Simulation summary

Experimentally, ZnCN2 (I-42d) has a volume of 13.16 Å³/atom (293 K, diffraction).
Task: estimate the r2SCAN result for zinc cyanamide (space group No. 119).
Answer: cell volume per atom 13 Å^3/atom

Task: estimate the r²SCAN+rVV10 result for benitoite-type BaTiGe$_3$O$_9$.
Answer: cell volume per atom 15 Å^3/atom

Q: What does r²SCAN+rVV10 give for Hg$_5$P$_2$Cl$_4$ (space group No. 82)?
A: The cell volume per atom is 29 Å^3/atom.

Task: estimate the r2SCAN result for YThB$_2$N$_2$ (space group No. 12).
Answer: cell volume per atom 13 Å^3/atom

Task: estimate the r²SCAN+rVV10 result for RbPd$_5$BiS$_2$ (space group No. 123).
Answer: cell volume per atom 19 Å^3/atom

Q: What does r2SCAN give for BaMgMo$_2$O$_8$ (space group No. 164)?
A: The cell volume per atom is 17 Å^3/atom.

Q: What does r2SCAN give for YbNiBN (space group P4/nmm)?
A: The cell volume per atom is 11 Å^3/atom.

Q: What does rev-vdW-DF2 give for ScOI (space group Pmmn)?
A: The cell volume per atom is 23 Å^3/atom.

As measured, Hf2Pd (I4/mmm) has a volume of 19.48 Å³/atom (diffraction).
Task: estimate the r²SCAN+rVV10 result for Hf$_2$Pd (space group No. 139).
Answer: cell volume per atom 19 Å^3/atom

Q: What does PBE give for Re$_3$Ga (space group No. 194)?
A: The cell volume per atom is 15 Å^3/atom.

Q: What does r²SCAN+rVV10 give for Si$_{10}$N$_{13}$ (space group No. 174)?
A: The cell volume per atom is 10 Å^3/atom.

Task: estimate the r2SCAN result for ScNi$_4$Tl (space group No. 216).
Answer: cell volume per atom 13 Å^3/atom

Q: What does r2SCAN give for MgHgCd (space group No. 38)?
A: The cell volume per atom is 21 Å^3/atom.

Task: estimate the r²SCAN+rVV10 result for Ir$_2$Ga$_3$ (space group No. 164).
Answer: cell volume per atom 16 Å^3/atom

Q: What does r2SCAN give for Na$_3$LaS$_3$ (space group No. 214)?
A: The cell volume per atom is 28 Å^3/atom.

Task: estimate the r2SCAN result for MgTh$_2$N$_2$S$_2$ (space group No. 166).
Answer: cell volume per atom 19 Å^3/atom